## Tl$_2$WCl$_6$ [Fm-3m, #225]
DFT-LDA results
calculated band gap: 0.00 eV

## PtCd$_2$Zn [P4/mmm, #123]
revPBE results
calculated band gap: 0.00 eV

## IrRhPd$_2$ [C2/m, #12]
DFT-LDA results
calculated band gap: 0.00 eV

## VMn [Pm-3m, #221], (110) surface plane, thickness t = 9.9 Å
revPBE results
remark: doubtful
calculated band gap: 0.00 eV

## AlGa$_5$N$_6$ [P31m, #157], (10-10) surface plane, thickness t = 4.8 Å
HSE06@PBE results
calculated band gap: 2.49 eV

## Zn$_2$PBr [P3m1, #156]
MS2 results
calculated band gap: 0.20 eV

## InGaMgO4 [R3m]
DFT-LDA results
calculated band gap: 2.26 eV

## Ga$_2$AlInO$_6$ [R3, #146]
HSE06 hybrid DFT results
calculated band gap: 4.43 eV

## NaLi$_2$H$_3$ [P-3m1, #164], (10-10) surface plane, thickness t = 10.5 Å
HSE06@PBE results
calculated band gap: 3.04 eV

## YSc3AlGaN6 [C2]
PBE0 results
calculated band gap: 2.84 eV

## SrH$_4$O$_3$ [Pmc2$_1$, #26]
HSE06@PBE results
calculated band gap: 6.25 eV

## tetragonal YOCl
DFT (PBE) results
calculated band gap: 5.13 eV

## ferroelectric LiTaO$_3$, (11-20) surface plane, thickness t = 7.7 Å
DFT (PBEsol) results
calculated band gap: 3.06 eV
experimental value: bulk LiTaO3 (R3c): band gap = 4.7 eV

## In$_3$Al$_2$GaP$_5$As [P1, #1]
HSE06@PBE results
calculated band gap: 1.66 eV

## ordered Cd$_{0.5}$Zn$_{0.5}$Se [Cm, #8], (010) surface plane, thickness t = 10.3 Å
DFT (PBEsol) results
calculated band gap: 1.57 eV
experimental value: bulk Cd0.5Zn0.5Se (alloy, F-43m): band gap = 2.1 eV (experimental value quoted from Adachi's 2009 compilation)

## LiFeI$_4$ [C2/m, #12], 2D form, 1 monolayer
rev-vdW-DF2 results
calculated band gap: 0.00 eV